DFT results

AM05 gives TlI [Fm-3m] a shear modulus (VRH average) of 7.32 GPa, a Young's modulus (Voigt–Reuss–Hill average) of 19.36 GPa, a C$_{11}$ of 44.94 GPa, a C$_{12}$ of 4.74 GPa and a C$_{44}$ of 3.13 GPa.

LDA predicts that rhombohedral AgCoO$_{2}$ [R-3m] (cell parameters taken from NaCoO$_{2}$) has a shear modulus (VRH average) of 29.53 GPa, a Young's modulus (Voigt–Reuss–Hill average) of 86.05 GPa, a C$_{11}$ of 432.6 GPa, a C$_{12}$ of 246.8 GPa and a C$_{13}$ of 316.6 GPa.

GFN1-xTB (tight binding) gives tetragonal ordered Sn$_{0.0625}$Ge$_{0.0625}$Si$_{0.875}$ [P-42m] a shear modulus (VRH average) of 41.79 GPa, a Young's modulus (Voigt–Reuss–Hill average) of 107.3 GPa, a C$_{11}$ of 123.8 GPa, a C$_{12}$ of 61.34 GPa, a C$_{13}$ of 62.27 GPa and a C$_{33}$ of 124.0 GPa.

PET-OMat-S (machine-learned potential) gives orthorhombic In$_{4}$B$_{4}$As$_{3}$Sb$_{5}$ [Pmm2] a shear modulus (VRH average) of 18.27 GPa, a Young's modulus (Voigt–Reuss–Hill average) of 49.66 GPa, a Poisson's ratio from the Hill-averaged bulk and shear moduli of 0.359, a Vickers hardness (empirical model) of 2.759 GPa, a longitudinal wave speed c$_{L}$ in a polycrystal of 3.807 km/s and a shear sound speed (polycrystalline) of 1.786 km/s.

PBE gives α-GeTe [R3m] a shear modulus (VRH average) of 24.55 GPa, a Young's modulus (Voigt–Reuss–Hill average) of 59.05 GPa, a C$_{11}$ of 88.94 GPa, a C$_{12}$ of 17.43 GPa and a C$_{13}$ of 18.06 GPa. Experimentally, it has a shear modulus of 23.4 GPa (ultrasonic pulse-echo time of flight) and a Young's modulus of 58.5 GPa (rhombohedral, ceramic, 300 K, derived from ultrasonic sound velocities).

SevenNet-l3i5 (machine-learned potential) predicts that CoAuNi2Si4 [Pm] has a shear modulus (VRH average) of 36.71 GPa, a Young's modulus (Voigt–Reuss–Hill average) of 102.5 GPa, a Poisson's ratio from the Hill-averaged bulk and shear moduli of 0.396, a longitudinal wave speed c$_{L}$ in a polycrystal of 5.315 km/s, a shear sound speed (polycrystalline) of 2.204 km/s and an elastic Debye temperature θ$_{D}$ of 313.1 K.

MACE-MPA-0 (machine-learned potential) predicts that orthorhombic Ru$_{5}$Ga$_{3}$ [Cmmm] has a shear modulus (VRH average) of 77.45 GPa, a Young's modulus (Voigt–Reuss–Hill average) of 209.9 GPa, a Poisson's ratio from the Hill-averaged bulk and shear moduli of 0.355, a longitudinal wave speed c$_{L}$ in a polycrystal of 5.725 km/s, a shear sound speed (polycrystalline) of 2.714 km/s and an elastic Debye temperature θ$_{D}$ of 376.3 K.

SevenNet-0 (machine-learned potential) gives rhombohedral K$_{2}$Al$_{2}$SO$_{3}$ [R-3m] a shear modulus (VRH average) of 24.90 GPa, a Young's modulus (Voigt–Reuss–Hill average) of 66.17 GPa, a C$_{11}$ of 137.2 GPa, a C$_{12}$ of 57.26 GPa, a C$_{13}$ of 27.07 GPa and a C$_{33}$ of 98.73 GPa.

MACE-MPA-0 (machine-learned potential) gives Ti4IrCu3 [P4/mmm] a shear modulus (VRH average) of 25.10 GPa, a Young's modulus (Voigt–Reuss–Hill average) of 70.94 GPa, a C$_{11}$ of 144.9 GPa, a C$_{12}$ of 142.3 GPa, a C$_{13}$ of 128.4 GPa and a C$_{33}$ of 143.1 GPa.

SevenNet-0 (machine-learned potential) predicts that orthorhombic RuNbO$_{4}$ [Cmmm] has a shear modulus (VRH average) of 59.43 GPa and a Young's modulus (Voigt–Reuss–Hill average) of 163.5 GPa.

PET-OMat-S (machine-learned potential) gives cubic ScMg$_{3}$ [Pm-3m] a shear modulus (VRH average) of 16.19 GPa, a Young's modulus (Voigt–Reuss–Hill average) of 42.92 GPa, a C$_{11}$ of 46.18 GPa, a C$_{12}$ of 38.32 GPa, a C$_{44}$ of 37.21 GPa and a Poisson's ratio from the Hill-averaged bulk and shear moduli of 0.325.

MACE-MPA-0 (machine-learned potential) predicts that tetragonal CeRhAg$_{2}$In$_{3}$ [P-4m2] has a shear modulus (VRH average) of 22.08 GPa, a Young's modulus (Voigt–Reuss–Hill average) of 58.98 GPa, a C$_{11}$ of 92.89 GPa, a C$_{12}$ of 30.24 GPa, a C$_{13}$ of 54.22 GPa and a C$_{33}$ of 75.37 GPa.

SevenNet-0+D3(BJ) (machine-learned potential) gives monoclinic Li$_{2}$AgH$_{3}$ [C2/m] a shear modulus (VRH average) of 28.06 GPa, a Young's modulus (Voigt–Reuss–Hill average) of 74.13 GPa, a Poisson's ratio from the Hill-averaged bulk and shear moduli of 0.321, a longitudinal wave speed c$_{L}$ in a polycrystal of 4.984 km/s, a shear sound speed (polycrystalline) of 2.558 km/s and an elastic Debye temperature θ$_{D}$ of 425.6 K.

PET-OMAD-S (machine-learned potential) predicts that WC-type NbN (cell parameters taken from WN) has a shear modulus (VRH average) of 227.5 GPa, a Young's modulus (Voigt–Reuss–Hill average) of 569.3 GPa, a C$_{11}$ of 672.8 GPa, a C$_{12}$ of 258.0 GPa, a C$_{13}$ of 194.4 GPa and a C$_{33}$ of 794.5 GPa. Experimentally, unstrained NbN (hexagonal epsilon-NbN, P63/mmc) has a shear modulus of 200.5 GPa (ceramic, 300 K, ultrasonic interferometry). Experimentally, unstrained NbN (ε, hexagonal, P63/mmc) has a Young's modulus of 483.4 GPa.

LDA gives rock-salt AlN a shear modulus (VRH average) of 242.8 GPa, a Young's modulus (Voigt–Reuss–Hill average) of 559.1 GPa, a C$_{11}$ of 466.8 GPa, a C$_{12}$ of 167.8 GPa and a C$_{44}$ of 336.0 GPa. Experimentally, AlN (P63mc) has a shear modulus of 131 GPa. Experimentally, AlN (hexagonal, P63mc) has a Young's modulus of 310 GPa.

r2SCAN+D4 predicts that CuPt-ordered Ga$_{0.5}$Al$_{0.5}$As has a shear modulus (VRH average) of 46.55 GPa, a Young's modulus (Voigt–Reuss–Hill average) of 116.0 GPa, a Poisson's ratio from the Hill-averaged bulk and shear moduli of 0.247, a Vickers hardness (empirical model) of 7.028 GPa and a longitudinal wave speed c$_{L}$ in a polycrystal of 5.525 km/s.

MACE-MPA-0 (machine-learned potential) predicts that cubic TiNbCo$_{4}$ [F-43m] has a shear modulus (VRH average) of 67.00 GPa, a Young's modulus (Voigt–Reuss–Hill average) of 181.1 GPa, a C$_{11}$ of 278.5 GPa, a C$_{12}$ of 165.1 GPa, a C$_{44}$ of 74.90 GPa and a Poisson's ratio from the Hill-averaged bulk and shear moduli of 0.351.

MACE-MPA-0 (machine-learned potential) gives tetragonal ordered Zn$_{0.2}$Hg$_{0.8}$S [I-4m2] a shear modulus (VRH average) of 16.51 GPa, a Young's modulus (Voigt–Reuss–Hill average) of 44.66 GPa, a C$_{11}$ of 78.55 GPa, a C$_{12}$ of 26.19 GPa, a C$_{13}$ of 45.28 GPa and a C$_{33}$ of 64.63 GPa.

r2SCAN predicts that cubic Yb [Fm-3m] has a shear modulus (VRH average) of 5.51 GPa, a Young's modulus (Voigt–Reuss–Hill average) of 14.74 GPa, a C$_{11}$ of 17.75 GPa, a C$_{12}$ of 13.87 GPa and a C$_{44}$ of 10.71 GPa. Measurements on Yb (Fm-3m) find a shear modulus of 9.9 GPa (fcc), a Young's modulus of 23.9 GPa (fcc, 298 K), a C11 of 18.6 GPa (single crystal), a C12 of 10.4 GPa (single crystal) and a C44 of 17.7 GPa (single crystal).

PET-OMat-S (machine-learned potential) predicts that tetragonal ordered W$_{0.5}$Mo$_{0.5}$O$_{3}$ [P4/mmm] has a shear modulus (VRH average) of 127.3 GPa, a Young's modulus (Voigt–Reuss–Hill average) of 316.8 GPa, a C$_{11}$ of 561.9 GPa, a C$_{12}$ of 29.41 GPa, a C$_{13}$ of 28.08 GPa and a C$_{33}$ of 561.4 GPa.

SevenNet-l3i5 (machine-learned potential) predicts that rhombohedral ordered Sn$_{0.5}$Ge$_{0.5}$S [R-3m] has a shear modulus (VRH average) of 28.23 GPa, a Young's modulus (Voigt–Reuss–Hill average) of 73.05 GPa, a C$_{11}$ of 93.65 GPa, a C$_{12}$ of 34.81 GPa, a C$_{13}$ of 47.86 GPa and a C$_{33}$ of 82.63 GPa.

r2SCAN+rVV10 predicts that orthorhombic Sr$_{2}$ZrGeO$_{6}$ [Amm2] (remark: doubtful: the cell is unstable against strain in DFT) has a shear modulus (VRH average) of 72.68 GPa, a Young's modulus (Voigt–Reuss–Hill average) of 183.1 GPa, a Poisson's ratio from the Hill-averaged bulk and shear moduli of 0.259, a longitudinal wave speed c$_{L}$ in a polycrystal of 6.291 km/s, a shear sound speed (polycrystalline) of 3.586 km/s and an elastic Debye temperature θ$_{D}$ of 507.5 K.

LDA predicts that tetragonal TlAlSe$_{2}$ [I4/mcm] (cell parameters taken from TlGaSe$_{2}$) has a shear modulus (VRH average) of 19.70 GPa, a Young's modulus (Voigt–Reuss–Hill average) of 50.63 GPa, a C$_{11}$ of 59.49 GPa, a C$_{12}$ of 24.27 GPa and a C$_{13}$ of 22.67 GPa.

MACE-MPA-0 (machine-learned potential) predicts that orthorhombic Ir$_{2}$PtCuAl$_{8}$ [C222] has a shear modulus (VRH average) of 53.62 GPa, a Young's modulus (Voigt–Reuss–Hill average) of 143.2 GPa, a Poisson's ratio from the Hill-averaged bulk and shear moduli of 0.335, a longitudinal wave speed c$_{L}$ in a polycrystal of 5.353 km/s, a shear sound speed (polycrystalline) of 2.664 km/s and an elastic Debye temperature θ$_{D}$ of 355.2 K.

SevenNet-l3i5 (machine-learned potential) predicts that rhombohedral VCr$_{2}$N$_{3}$ [R32] has a shear modulus (VRH average) of 182.5 GPa, a Young's modulus (Voigt–Reuss–Hill average) of 469.9 GPa, a C$_{11}$ of 567.7 GPa, a C$_{12}$ of 285.8 GPa, a C$_{13}$ of 181.7 GPa and a C$_{33}$ of 906.6 GPa.

Stillinger-Weber (force field) gives monoclinic ordered CdS$_{0.25}$Se$_{0.5}$Te$_{0.25}$ [Pm] a shear modulus (VRH average) of 29.16 GPa and a Young's modulus (Voigt–Reuss–Hill average) of 73.67 GPa.

PET-OMat-S (machine-learned potential) predicts that orthorhombic ordered Hf$_{0.6}$Ti$_{0.4}$N [Immm] has a shear modulus (VRH average) of 142.7 GPa, a Young's modulus (Voigt–Reuss–Hill average) of 360.4 GPa, a Poisson's ratio from the Hill-averaged bulk and shear moduli of 0.263, a longitudinal wave speed c$_{L}$ in a polycrystal of 6.450 km/s, a shear sound speed (polycrystalline) of 3.660 km/s and an elastic Debye temperature θ$_{D}$ of 546.0 K.

PET-OMat-S (machine-learned potential) gives orthorhombic RhCu$_{3}$ [Cmmm] a shear modulus (VRH average) of 55.77 GPa, a Young's modulus (Voigt–Reuss–Hill average) of 150.7 GPa, a Poisson's ratio from the Hill-averaged bulk and shear moduli of 0.351, a longitudinal wave speed c$_{L}$ in a polycrystal of 4.993 km/s, a shear sound speed (polycrystalline) of 2.393 km/s and an elastic Debye temperature θ$_{D}$ of 345.1 K.

GFN1-xTB (tight binding) predicts that cubic Ga$_{4}$PN$_{3}$ [P-43m] (cell parameters taken from Ga$_{4}$AsN$_{3}$) has a shear modulus (VRH average) of 44.79 GPa, a Young's modulus (Voigt–Reuss–Hill average) of 114.3 GPa, a C$_{11}$ of 127.7 GPa, a C$_{12}$ of 64.06 GPa and a C$_{44}$ of 56.30 GPa.

SevenNet-0 (machine-learned potential) gives tetragonal NiAl [P4/mmm] (cell parameters taken from TiAl) a shear modulus (VRH average) of 8.79 GPa, a Young's modulus (Voigt–Reuss–Hill average) of 11.68 GPa, a C$_{11}$ of 50.56 GPa, a C$_{12}$ of 4.30 GPa, a C$_{13}$ of -27.56 GPa and a C$_{33}$ of 32.39 GPa. Experimentally, unstrained NiAl (Pm-3m) has a shear modulus of 71.5 GPa (polycrystal, 295 K). Experimentally, unstrained NiAl (B2, Pm-3m) has a Young's modulus of 206 GPa.

PET-OMAD-S (machine-learned potential) predicts that rhombohedral CaPtZnGa [R3m] has a shear modulus (VRH average) of 26.52 GPa, a Young's modulus (Voigt–Reuss–Hill average) of 69.94 GPa, a C$_{11}$ of 147.7 GPa, a C$_{12}$ of 92.61 GPa, a C$_{13}$ of 28.73 GPa and a C$_{33}$ of 66.03 GPa.

LDA gives trigonal Te [P3221] a shear modulus (VRH average) of 23.97 GPa, a Young's modulus (Voigt–Reuss–Hill average) of 60.97 GPa, a structural energy difference relative to the P3121 form of 0.00 meV atom⁻¹ and a Poisson's ratio from the Hill-averaged bulk and shear moduli of 0.272. Experiment gives Te (P3221) a shear modulus of 16 GPa (trigonal), a Young's modulus of 41 GPa and a Poisson's ratio of 0.33 (hexagonal).